Calculated properties

formula, space group, case, method, remark, result, measured
C2LaNY2, No. 164, under biaxial strain of +1% in the (0001) plane, DFT-PBEsol, -, average volume per atom 16.7 Å3/atom, -
CuVZr, No. 74, cell parameters taken from ZrVIr, DFT (LDA), -, net magnetic moment μ 0.00 Bohr magnetons per atom, -
Cs2P2Si, No. 72, -, r2SCAN+D4, -, calculated bandgap energy 1.62 eV, -
Be2Ti, No. 191, -, DFT-PBEsol, -, average volume per atom 11.2 Å3/atom, -
Ca2LaP2, No. 166, -, r2SCAN+D3(BJ), -, ΔH_f -1.32 eV/atom, -
Hg2PbSSe2, No. 156, -, r2SCAN+SOC, -, average volume per atom 31.1 Å3/atom, -
PbHfO3 (lead hafnium oxide), No. 12, -, HISS, -, average volume per atom 15.1 Å3/atom, PbHfO3 (Pbam): volume = 13.97 Å³/atom (diffraction)
Cd2InN, R-3m, -, OFR2, -, calculated bandgap energy 0.00 eV, -
TaCuCo4, F-43m, -, EAM (force field), -, Hill shear modulus 64.54 GPa; Hill-averaged Young's modulus 171.8 GPa; elastic constant C11 232.0 GPa; elastic constant C12 137.4 GPa; elastic constant C44 79.51 GPa; ν_VRH 0.331, -
COV2, No. 123, -, r2SCAN-L, not the ground state; doubtful, average volume per atom 9.4 Å3/atom, -
Al3NP2, No. 44, -, AM05, doubtful: the gap is so narrow that the bands may be inverted, conduction-band effective mass 0.34 m_e, -
Cu2NiSc3, No. 65, P = 4 GPa, DFT-PBEsol, -, wavenumber of the lowest-lying optical phonon at the Brillouin zone centre (negative if imaginary) 46.98 1/cm, -
Na2MgZrSe4, P2/m, +1% biaxial strain in the (010) plane, DFT-r2SCAN, -, maximum distance from Se to its first-shell neighbors 3.062 Å; (010) out-of-plane strain -0.477 %, -
BaCaLi2P2, No. 164, -, optB88-vdW, -, bulk modulus B 47 GPa, -
Mo5Ta, No. 123, -, DFT-PBEsol, -, electron-phonon resistivity at 300 K 5.3 μΩ·cm, -
BiBrCaS2, No. 12, under biaxial strain of +3% in the (010) plane, DFT-HSE06, -, calculated bandgap energy 2.77 eV, -
ordered GaP0.75As0.25, No. 156, -, optB86b-vdW, -, calculated minimum direct energy gap 0.936 eV, -
AgBr3Na2, No. 71, cell parameters taken from Na2AgCl3, rMGGAC, -, calculated minimum direct energy gap 4.260 eV, -
InNZr3, No. 221, -, DFT-PBEsol, -, average volume per atom 17.8 Å3/atom, -
Cd3Mg2S4Se, No. 44, "+1.5% biaxial strain in (001), no Poisson relaxation", DFT-PBEsol, -, ε_s 8.9, -
Be2Cd2HgSe5, No. 160, -, PET-OMat-S+D3(BJ) (machine-learned potential), -, average volume per atom 23.7 Å3/atom, -
Sr2P2O7 (distrontium diphosphate), No. 12, under +2.25% shear between [001] and [010], DFT-r2SCAN, without LO-TO splitting, highest-frequency Γ mode without LO–TO splitting 1103 1/cm, -
Ba2FO3Sc, No. 129, -, PET-OMat-S (machine-learned potential), without LO-TO splitting, highest-frequency Γ mode without LO–TO splitting 578 1/cm, -
As3In4N, No. 8, -, PET-OMAD-S (machine-learned potential), -, ΔH_f -0.05 eV/atom, -
AuPdZn, No. 107, -, DFT-r2SCAN, -, average volume per atom 15.2 Å3/atom, -
MgS6Sr5, No. 12, -, DFT-r2SCAN, -, average volume per atom 26.0 Å3/atom, -
AgC8CuN8Ni2, No. 38, -, r2SCAN+D3(BJ), -, calculated bandgap energy 0.60 eV, -
Ti4Rh3Au5, C2/m, -, HISS, -, calculated bandgap energy 0.00 eV, -
NiPtZr4, No. 123, -, DFT-PBEsol, -, average volume per atom 18.7 Å3/atom, -
MoN4V3, No. 187, -, SOGGA11, -, calculated bandgap energy 0.00 eV, -
Heusler GaNi2Ti, No. 225, -, PBEsol+DMFT, -, max. long-lived d moment (PM state) 0.105 μ_B; largest instantaneous d-shell magnetic moment 1.600 μ_B; QP mass enhancement 1.304, -
AgAu2CuSc2, No. 139, -, DFT-r2SCAN, -, electronic density of states near the Fermi level (within about 0.4 eV) 0.345 states/eV per atom; highest Γ-point phonon frequency of the simulation cell 245.5 1/cm; ΔH_mix relative to ScAuAg (P4/mmm) and ScAuCu (P4/mmm) 13.70 meV per atom, -